First-principles data

hybrid DFT (HSE06) run on LiSi₂N₃ (Cmc2₁) finished: theoretical band gap = 6.51 eV; vs measured: optical gap 6.4 eV (the energy of exciton creation, at an unstated temperature, by diffuse reflectance)